We ran PBEsol on the (100) surface of ordered Mg0.8Zn0.2O (C2/m, monoclinic) (12.9-Å-thick slab) and found that its average nearest-neighbor distance is 1.999 Å, its separation of the film's two opposite outermost atomic planes is 11.92 Å and its shortest interatomic contact is 1.866 Å. When the (010) surface of Ta2NbN3 (Amm2, orthorhombic) (7.3-Å-thick slab) is calculated with r2SCAN (remark: doubtful: it includes the strain energy of another functional's geometry), the specific surface energy is 3.4 J m-2. We ran PET-OMat-S (machine-learned potential) on a neutral C interstitial in PdNiSi4 (R-3m) (24-atom cell, from the pure elements) (remark: doubtful: it relaxed to a cell whose proportions differ from the given one's by over 8%) and found that its formation enthalpy is 2.9 eV. We ran vdW-DF-C09 on a (110) thin film of NiAl (slab thickness of about 14 Å) and found that its work function is 4.7 eV. We ran PBE on a (10-10) thin film of LiAuSn (approximately 8 Å thick, with Zn on the outermost Sn sites) and found that its work function is 4.4 eV. When the (100) surface of VCoSi (Pnma, orthorhombic) (11.8-Å-thick slab) is calculated with PBEsol, the density of states within about 0.2 eV of the Fermi energy is 0.730 states/eV per atom. We ran PBE0@PBE on the (001) surface of Ruddlesden-Popper Ba2PbO4 (I4/mmm) (13.3 Å film) and found that its calculated energy band gap is 3.4 eV. As measured, bulk Ba2PbO4 (tetragonal, I4/mmm) has a band gap of 1.7 eV (powder). When B11 TiAg (P4/nmm) is calculated with LAK, the density of states within about 0.4 eV of the Fermi energy is 0.489 states/eV per atom. When the (010) surface of LiCoF4 (P21/c, monoclinic) (9.6-Å-thick slab) is calculated with WC (remark: not the ground state; doubtful: it includes the strain energy of another functional's geometry), the specific surface energy is 0.5 J m-2. When the (001) surface of ordered Si0.5Sn0.5 (Pmma, orthorhombic) (H-terminated 12.1 Å slab) is calculated with PBE, the ionisation energy is 4.3 eV. When the (100) surface of ordered Mg0.2Cd0.2Hg0.6S (Imm2, orthorhombic) (8.3-Å-thick slab) is calculated with PBE+D3 (remark: doubtful: it includes the strain energy of another functional's geometry), the specific surface energy is 0.5 J m-2. When a neutral Va_Se center (next to 1 Cd and 3 Hg) in ordered Cd0.25Hg0.25Zn0.5Se (P3m1, trigonal) (periodic cell with 32 atoms) is calculated with HSE06@PBE, the calculated widest band gap in the vicinity of the Fermi level is 1.198 eV and the calculated occupied-unoccupied gap is 1.198 eV.